Q: What does hybrid DFT (HSE06) give for WCu (P4/mmm, No. 123)?
A: The calculated band gap is 0.0 eV.

Q: What does BEEF-vdW give for In3GaAs3Sb (Pmm2, No. 25)?
A: The formation energy is -0.2 eV per atom.

Task: estimate the OFR2 result for Ta2NbSi2C5 (P3m1, No. 156).
Answer: formation energy 0.0 eV per atom

Task: estimate the DFT (r2SCAN) result for Rb4ClBr3 (Pm-3m) (+1.2% uniaxial strain along [110]) (remark: without LO-TO splitting).
Answer: highest zone-center phonon frequency 100 cm⁻¹

Q: What does PET-MAD-S 1.6+D3(BJ) (machine-learned potential) give for FrLuS2 (P63/mmc, No. 194)?
A: The formation energy is -2.1 eV per atom.

Task: estimate the DFT (r2SCAN) result for Sc4HfTaCo6 (I4/mmm, No. 139).
Answer: density 8.000 g/cm³, mean distance to the nearest neighbour 2.676 Å, lattice constant a 4.424 Å, lattice constant c 18.94 Å and mean distance from the Ta site to its 8 nearest neighbours 2.645 Å

Q: What does WC give for LuGaSe2 (R-3m, No. 166)?
A: The volume is 25 Å³ per atom.

Q: What does DFT (r2SCAN) give for HfPbO4 (I41/a, No. 88)?
A: The formation energy is -2.3 eV per atom.

Q: What does hybrid DFT (HSE06) give for W2Rh2CuAl3 (P4mm, No. 99)?
A: The volume is 14 Å³ per atom.

Task: estimate the MACE-MPA-0 (machine-learned potential) result for Ir2In3 (P-3m1, No. 164).
Answer: volume 20 Å³ per atom

Q: What does DFT (r2SCAN) give for TaV2Pd9 (P-3m1)?
A: The net magnetic moment is 0.3 μB per atom.

Task: estimate the optB86b-vdW+U result for MoTlOCl4 (C2, No. 5) ((100)-plane biaxial strain: +1.5%).
Answer: largest spin moment on one atom 0.936 μB

Task: estimate the HSE06+D3(BJ) result for CuC2NH2Br (P-1, No. 2) ((010) plane strained biaxially by +2.4%, remaining dimensions unchanged).
Answer: calculated smallest direct gap 2.473 eV

Measurements on unstrained Al5C3N (alloy, P63/mmc) find a band gap of 2.2 eV.
Q: What does DFT (r2SCAN) give for Al5C3N (P63mc) (-1.5% biaxial strain in the (10-10) plane)?
A: The calculated band gap is 0.9 eV.

Task: estimate the DFT (PBEsol) result for In3AlNAs3 (Cm) (remark: without LO-TO splitting).
Answer: highest zone-center phonon frequency 599 cm⁻¹

Q: What does GLLB-SC give for Pb3CdSSe3 (Imm2)?
A: The mean electron effective mass is 0.46 electron masses.

Task: estimate the HSE12s result for cubic tin monophosphide.
Answer: density of states within about 0.2 eV of the Fermi level 0.290 states/eV per atom and mean Fermi velocity 15.20 10⁵ m/s

Task: estimate the GW (G0W0@r2SCAN) result for ScAsO4 (scandium arsenate) (Pbcn, No. 60).
Answer: calculated band gap 6.3 eV

Task: estimate the r2SCAN+rVV10 result for PtCu4 (I4/m, No. 87).
Answer: volume 12 Å³ per atom

Q: What does r2SCAN+rVV10 give for Al2PtPd (P4/mmm)?
A: The volume is 14 Å³ per atom.

Q: What does DFT (r2SCAN) give for Ba6SeSTe4 (C2/m, No. 12) (remark: without LO-TO splitting)?
A: The highest zone-center phonon frequency is 171 cm⁻¹.

Q: What does r2SCAN+D3(BJ) give for Li2BeGeSe4 (I-4, No. 82)?
A: The hole mass (harmonic mean over directions) is 0.482 m_e.

Q: What does DFT (PBEsol) give for SrZnO2 (Cmcm)?
A: The formation energy is -2.2 eV per atom.

Q: What does DFT (PBEsol) give for Hf2V2N3 (I4/mmm, No. 139)?
A: The formation energy is -1.4 eV per atom.